CdZn2SSe2 in Cm; PET-OMAD-S (machine-learned potential); B_0: 62 GPa
Ti2NCl in P-3m1, (10-10) surface, 5.3 Å film; MACE-MPA-0 (machine-learned potential); surface energy per unit area: 0.27 J/m²
hexagonal TaGeC2 in P63mc, no. 186, (10-10) surface, 14.1 Å film; DFT-PBE; electron work function: 4.50 eV
CaCo2P2 in I4/mmm, (100) surface, 5.8 Å film; revPBE; electron work function: 3.56 eV
tetragonal HfZrN2 in P4/nmm, no. 129, neutral zirconium vacancy (VZr), 32-atom cell, from the pure elements; PET-OMAD-S (machine-learned potential); formation enthalpy: 3.13 eV
tetragonal CoSbO4 in I-4m2, no. 119; DFT-PBE (remark: doubtful); highest spin moment of any atom: 0.941 μ_B
Ga2Al2Sb3As in Pm; DFT-HSE06 (remark: doubtful: it includes the strain energy of another functional's geometry); excess enthalpy over a mechanical mixture of R3m GaAlSb2 and R3m GaAlAs2: 17.51 meV per atom
rhombohedral SrSi2 in R-3m, no. 166, neutral strontium vacancy (VSr), 36-atom cell, Si-rich; DFT-r2SCAN (remark: doubtful: it includes the strain energy of another functional's geometry); formation enthalpy: 1.25 eV
TaAs in P-6m2, under +1.5% of biaxial strain in the (0001) plane; PW91; density of states within about 0.4 eV of the Fermi energy: 0.207 states/eV per atom
tetragonal Sn2SiGe5 in P-42m, no. 111; PBE+SOC; density of states within about 0.4 eV of the Fermi energy: 0.061 states/eV per atom
monoclinic Hf4CN3 in C2/m, no. 12; DFT-PBE; calculated band gap: 0.00 eV
orthorhombic CaMg3H8 in Immm, no. 71, neutral hydrogen vacancy (VH) (next to 1 Ca, 1 H and 2 Mg), 24-atom cell; DFT-r2SCAN; net spin magnetization integrated over the cell: 0.999 μ_B; highest spin moment of any atom: 0.068 μ_B
triclinic NaBH8O7 in P-1, no. 2, neutral hydrogen vacancy (VH) (site 2 of 8), 34-atom cell, from the pure elements; PBE+D3(BJ); formation enthalpy: 2.98 eV
orthorhombic Ga3NAs2 in Imm2, no. 44, (100) surface, 3.8 Å film; DFT-r2SCAN (remark: doubtful: it includes the strain energy of another functional's geometry); surface energy per unit area: 0.49 J/m²
beta-AlPt, (110) surface, 6.5 Å film; DFT-PBEsol; electron work function: 4.84 eV
YSc4N5 in C2/m, (110) surface, 9.1 Å film; DFT-PBEsol; electron affinity: 2.92 eV
trigonal Li2HfF6 in P-31m, no. 162, (10-10) surface, 4.3 Å film; DFT-r2SCAN; electron affinity: 0.84 eV
rock-salt CaSe in Fm-3m, no. 225, bismuth at the calcium position (BiCa), 1 in 16; DFT (LDA) (remark: doubtful); substitutional energy: 5.24 eV
α2-Ti3Ga; DFT-PBEsol; atomic volume: 15.8 Å³ per atom [experiment: volume = 16.54 Å³/atom (diffraction)]
3C-SiC in F-43m, no. 216; DFT-PBEsol; atomic volume: 10.3 Å³ per atom [experiment: volume = 10.35 Å³/atom (diffraction)]
orthorhombic Li4AgAuF10 in Amm2, no. 38; DFT-PBE; atomic volume: 15.0 Å³ per atom
trigonal PtS2 in P-3m1, no. 164, 2D sheet, 3 layers; DFT-HSE06; ionisation energy: 5.84 eV
Ga2AlInSb4 in Pm; DFT-r2SCAN (remark: doubtful: it includes the strain energy of another functional's geometry); excess enthalpy over a mechanical mixture of R3m GaAlSb2 and R3m GaInSb2: 2.990 meV per atom
TaWS2Se2 in P3m1, neutral Ta vacancy, 24-atom cell; PBE+D3(BJ); density of states within about 0.4 eV of the Fermi energy: 0.261 states/eV per atom